First-principles data

formula & symmetry & case & method & remark & result & expt. \\
\hline
wilkmanite (trinickel tetraselenide) & C2/m, No. 12 & +1.5% biaxial strain in the (010) plane & DFT-PBE & - & density of electronic states g(E) within roughly 0.2 eV on either side of the Fermi level 0.606 states/eV per atom; strain-induced change in total energy 2.823 meV/atom; mean biaxial stress (tension positive) 1.829 GPa & - \\
V$_{2}$RbO$_{5}$ & Pmmn, No. 59 & - & DFT-PBEsol & without LO-TO splitting & highest optical phonon frequency at Γ 1020 1/cm & - \\
Cd$_{2}$Ba$_{3}$As$_{4}$ & C2/m, No. 12 & -3.6% uniaxial strain along [010] & DFT-PBE & - & strain-induced change in total energy 7.555 meV/atom; stress along the uniaxial loading direction (positive for tension) -2.136 GPa & - \\
Sc$_{2}$LuLaO$_{6}$ & P-3m1, No. 164 & - & MACE-MPA-0 (machine-learned potential) & without LO-TO splitting & highest optical phonon frequency at Γ 660 1/cm & - \\
SnGe$_{3}$Si$_{12}$ & R3m, No. 160 & - & DFT-r2SCAN & - & cell parameter a 3.921 Å; cell parameter along the c axis 77.02 Å; D$_{calc}$ 3.272 g/cm³; mean nearest-neighbour distance 2.379 Å; minimum first-shell distance around Ge 2.402 Å; distance from Ge to its farthest first-shell neighbor 2.408 Å & - \\
V$_{2}$GeO & Cmmm, No. 65 & at 16 GPa & DFT (LDA) & - & density of electronic states g(E) within roughly 0.2 eV on either side of the Fermi level 0.548 states/eV per atom & - \\
14H-silicon carbide & P3m1, No. 156 & +1% biaxial strain in the (0001) plane & PET-OMat-S (machine-learned potential) & - & strain-induced change in total energy 3.640 meV/atom; mean biaxial stress (tension positive) 5.441 GPa & - \\
MoTaN$_{2}$ & P-6m2, No. 187 & - & revTPSS & - & cell volume per atom 10.5 Å³/atom & - \\
InSe (indium monoselenide) & - & atomically thin sheet, +1.5% biaxial strain in its plane & MS2 & - & electron affinity (EA) 4.32 eV & - \\
ordered Ba0.5Ca0.5TiO3 & #121 & on the lattice of SrCaTi2O6 & DFT-r2SCAN & - & lowest ω$_{opt}$(Γ) (< 0 if imaginary) -60.75 1/cm & - \\
CuPt-ordered AlInP$_{2}$ & R3m, No. 160 & +0.75% uniaxial strain along [11-20] & DFT-PBE & - & computed minimum direct band gap 1.385 eV & Al0.5In0.5P (alloy, F-43m): smallest direct gap = 2.69 eV (film, 5 K) \\
CeCsO$_{2}$ & P4/mmm, No. 123 & +2% uniaxial strain along [001] & DFT (LDA) & - & net spin moment 0.06 Bohr magnetons per atom & - \\